| Formula | Symmetry | Case | experiment | Functional | Electron affinity χ [eV] |
|---|---|---|---|---|---|
| wurtzite cadmium telluride | #186 | (10-10) surface plane, t_film = 12.1 Å | CdTe (F-43m): electron affinity = 4.28 eV | PBE | 4.12 |
| CdI2-type magnesium iodide | - | freestanding sheet, 3 ML | - | LDA | 3.13 |
| ordered CdS0.8Se0.2 | #44 | (100) surface plane, t_film = 4.2 Å | - | r2SCAN | 3.68 |
| Al2As2GaP | #156 | (11-20) surface plane, t_film = 7.9 Å | - | r2SCAN | 4.19 |